Computed values

Crystal  Space group  System  Functional  Remark  Result  observed
LiDy4MgHfTaO12  P-1  -  DFT-HSE06  4f levels left out  calculated minimum vertical gap between the valence and conduction bands 5.74 eV  -
cubic Pb2PoTe  Fd-3m  -  DFT-HSE06  -  calculated band-gap energy 0.88 eV  -
rhombohedral CsNdCuTe3  R3m  (01-15) facet  r2SCAN+rVV10  -  specific surface energy 0.35 J m-2  -
rhombohedral ZnAl10O16  R3m  -  DFT-r2SCAN  -  crystallographic density D_x 3.92 g/cm^3; energy relative to competing phases 29 meV/atom; cohesion energy 6.24 eV/atom  -
monoclinic PbGa2Al2O7  C2/c  temperature: 300  DFT-r2SCAN  -  r2SCAN BTE lattice thermal conductivity along c at 300 K 5.97 W/(m K)  -
trigonal MgAl2BiSbTe  P3m1  start: r²SCAN, carriers: holes  G0W0@r2SCAN  -  minimum directional hole effective mass (G₀W₀) 0.10 m_e; G0W0 hole effective mass along the heaviest direction 19.85 m_e; assured hole density-of-states effective mass (G0W0) 0.37 m_e; hole complexity factor (G0W0) 3.7; assured p-type complexity factor calculated with G0W0 3.7  -
PbSn2PoTe2  Pnma  (100) surface  r2SCAN+rVV10  -  ionization potential 4.32 eV  -
orthorhombic CdGa3SiP5  C222_1  temperature: 300  Boltzmann equation in r2SCAN  -  average κ_L (r2SCAN, 300 K) 22.0 W/(m K); lattice contribution to the thermal conductivity along the least conducting axis at 300 K, calculated by solving the BTE with the r²SCAN functional 17.03 W/(m K); lattice thermal conductivity anisotropy ratio κ_max/κ_min at 300 K (BTE, r2SCAN) 1.49; average relative linewidth ⟨Γ/ω⟩ at 300 K from the r2SCAN phonon Boltzmann equation 0.63 %; fraction of the phonon thermal conductivity carried by interband tunneling at 300 K (r2SCAN BTE) 0.82 %  -
Mg2SeS  R-3m  -  TASK  -  calculated smallest vertical gap minus fundamental gap at the TASK level 0.73 eV  -
rhombohedral (NH4)3PbBiGe2Te4F4  R3m  -  HSE06 with spin-orbit coupling  -  HSE06 overall share of conduction-band-edge spins along a single axis 50 %; valley splitting at the valence band maximum (HSE06) 0.000 meV; HSE06+SOC band gap indirectness (E_dir − E_g) 0.00 eV  -
hexagonal BTO  P6_3/mmc  -  r2SCANh  -  formation energy -3.43 eV/atom  BaTiO3 (P4mm): formation enthalpy = -1660 kJ/mol (298 K, Barin's thermochemical tables)
rhombohedral W3MoTe2Se6  R3m  -  r2SCAN+rVV10  -  total magnetic moment per atom 0.00 Bohr magnetons per atom  -
hexagonal CsCuTe  P6_3/mmc  -  r2SCAN+rVV10  -  mean atomic volume 32.9 Å3/atom  -
tetragonal Ti11Fe25Ge12  P4/mmm  -  DFT-r2SCAN  -  rigidity modulus 143 GPa; E 357 GPa  -
Si4B30As4P  P-1  (001) surface  r2SCAN+rVV10  -  specific surface energy 1.72 J m-2  -
rhombohedral Ni9MnTi6O24  R3  -  r2SCANh  -  crystallographic density D_x 5.34 g/cm^3; energy relative to competing phases 22 meV/atom  -
orthorhombic Ag3Sn  -  -  r2SCAN with the coupling to phonons  -  electronic heat capacity coefficient γ_el (r2SCAN functional) 3.25 mJ/(mol K²)  -
monoclinic Ti4Ta2O13  C2/c  -  r2SCANh  -  formation energy -3.21 eV/atom  -
triclinic LaTi7O12  P1  -  r2SCAN+U  -  calculated band-gap energy 0.74 eV  -
Ta2Zn3Al14Si  P4/mmm  -  DFT-r2SCAN  -  formation energy -0.03 eV/atom  -
tetragonal Y2ScAlN  P4/mmm  spin-orbit: if heavy  DFT-r2SCAN  -  Allen-Dynes logarithmic average frequency ω_ln (r2SCAN, any SOC correction included) 21.9 meV; λ_ep⟨(ħω)²⟩ in r²SCAN, including any correction for spin–orbit coupling 232 meV²  -
tetragonal CoNiBe2  P4/mmm  -  DFT-r2SCAN  -  room-temperature resistivity 6.5 uOhm cm  -
orthorhombic MgTe2 (magnesium ditelluride)  Pnnm  -  r2SCAN+rVV10  -  K_0 42 GPa  -
rhombohedral ScAl4N5  R3m  -  DFT-HSE06  -  calculated band-gap energy 4.20 eV  Al0.8Sc0.2N (alloy, P63mc): band gap = 5.0 eV (film, absorption edge from spectroscopic ellipsometry)